DFT results

[DFT-PBEsol] cubic LiTaIrAl [F-43m, cubic], at a pressure of 4 GPa: static dielectric constant κ = 32.3
[SCAN+rVV10] trigonal In₃GaAl₂N₆ [P3m1, trigonal]: formation enthalpy = -0.64 eV atom⁻¹
[rVV10] monoclinic OsHBr₆ [C2/m, monoclinic], at a pressure of 2 GPa: average volume per atom = 24.3 Å^3/atom
[DFT-r2SCAN] La6MoO12 [R-3], +0.75% biaxial strain in the (10-10) plane: total energy per atom referenced to zero strain = 1.118 meV atom⁻¹, average in-plane stress (tensile positive) = 1.477 GPa
[DFT-HSE06] hexagonal SrIr₃B₂ [P6/mmm, hexagonal], in the unit cell of BaIr₃B₂: density of states within about 0.2 eV of the Fermi energy = 0.128 states/eV per atom
[PET-OMat-S (machine-learned potential)] trigonal Ni₂CuIn₃ [P-3m1, trigonal]: Voigt–Reuss–Hill shear modulus = 28.32 GPa, modulus of elasticity (Hill average) = 77.74 GPa, elastic stiffness constant C11 = 150.4 GPa, elastic stiffness constant C12 = 84.02 GPa, elastic stiffness constant C13 = 70.94 GPa, elastic stiffness constant C33 = 163.8 GPa
[DFT-PBEsol] trigonal dimolybdenum nitride (Mo₂N) [P-31m, trigonal]: average volume per atom = 12.0 Å^3/atom; vs observed: Mo2N (I41/amd): volume = 11.76 Å³/atom (diffraction)
[PET-OMAD-S+D3(BJ) (machine-learned potential)] tetragonal MgCdZn₂S₄ [I-42m, tetragonal], +1.5% [110] uniaxial strain: total energy per atom referenced to zero strain = 0.939 meV atom⁻¹, uniaxial stress (tension positive) = 0.984 GPa
[r2SCAN-L] tetragonal HfSc₃Ga₄Sb₄ [I4mm, tetragonal]: formation enthalpy = -0.48 eV atom⁻¹
[PET-OMAD-S+D3(BJ) (machine-learned potential)] trigonal InSbSSe₂ [P3m1, trigonal]: elastic stiffness constant C44 = 16.71 GPa, ν_VRH = 0.311
[DFT-PBEsol] monoclinic Ba₂InSn₃ [Cm, monoclinic] (remark: without LO-TO splitting): highest Γ-point phonon frequency = 134 cm^-1
[DFT-r2SCAN] tetragonal CsRb₃S₂ [P-4m2, tetragonal] (remark: without LO-TO splitting): highest Γ-point phonon frequency = 179 cm^-1
[DFT-r2SCAN] tetragonal Ag₂CuIn [I4/mmm, tetragonal], in the unit cell of Pd₂CuIn: (ρλ)_ab = 8.412 10⁻¹⁶ Ω m², c-axis resistivity–mean free path product = 8.022 10⁻¹⁶ Ω m²
[r2SCAN+D3(BJ)-ATM] triclinic CaAl₂Ga₂O₇ [P-1, triclinic] (remark: doubtful: it includes the strain energy of another functional's geometry): ΔE_mix vs. C2/c CaGa₄O₇ and C2/c CaAl₄O₇ = 2.921 meV atom⁻¹
[DFT-r2SCAN] tetragonal Mg₂ZnO₃ [P4/nmm, tetragonal]: formation enthalpy = -2.55 eV atom⁻¹
[DFT-HSE06] trigonal MnHfN₂ [P3m1, trigonal] (remark: doubtful: a missing or small moment may come from starting with too little spin, or none): calculated band gap Eg = 0.00 eV